crystal & symmetry & case & method & result & observed \\
\hline
dolomite-type SrMg(CO3)2 & - & - & r²SCAN & shear modulus G 38 GPa; Young's modulus (Y) 100 GPa & - \\
Co8Al & I4/mmm, no. 139 & - & r²SCAN & E_form -0.07 eV per atom & - \\
TaTeS & P3m1 & - & r2SCAN+rVV10 & mean atomic volume 23.1 Å3/atom & - \\
Pr2MgSb4 & P-4m2, no. 115 & (113) slab & r2SCAN+rVV10 & specific surface energy 0.87 J/m² & - \\
tapiolite ferrous tantalate & - & - & r²SCAN & mass per unit volume 8.21 g/cc; decomposition energy (negative if stable) -16 meV/atom; cohesive energy of the solid 6.89 eV per atom & density 7.9 g/cm³ (tapiolite, 298 K) \\
TiAuAl2 & P4/mmm, no. 123 & - & r²SCAN & E_form -0.38 eV per atom & - \\
Fe10O11 & P-1 & - & r2SCAN+U & shear modulus G 65 GPa; Young's modulus (Y) 172 GPa & - \\
CuCdGaS3 & Cm, no. 8 & neutral vacant sulfur site (VS), S-rich & r²SCAN & formation energy E_f 2.45 eV & - \\
Mo7SF48 & Im-3m, no. 229 & - & HSE06+D3 & calculated energy band gap 6.02 eV & - \\
Ag2PdP2O7 & C2/c, no. 15 & - & r2SCAN+rVV10 & mean atomic volume 13.2 Å3/atom & volume 13.71 Å³/atom (293 K, diffraction) \\
Mg2IrCu3 & R-3m & (21-31) surface & PBEsol & specific surface energy 1.65 J/m² & - \\
ordered CdSiAs1.5P0.5 & C2, no. 5 & - & r²SCAN & bulk modulus 72 GPa & - \\
PuAu3 & Cmcm, no. 63 & - & r²SCAN & maximum on-site magnetic moment 4.96 μ_B; saturation magnetic polarisation J_s 0.00 T; magnitude of the spin polarization at the Fermi level 0.00 %; energy of the lowest non-ferromagnetic order relative to the ferromagnetic state -47 meV per magnetic atom & - \\
In3Te2Se2 & R-3m, no. 166 & - & r2SCAN+rVV10 & net magnetic moment μ 0.00 μB per atom & - \\
Zr8N5 & C2/m, no. 12 & - & r²SCAN & net magnetic moment μ 0.00 μB per atom & - \\
KCuSe & P63/mmc & - & r²SCAN & bulk modulus 40 GPa & - \\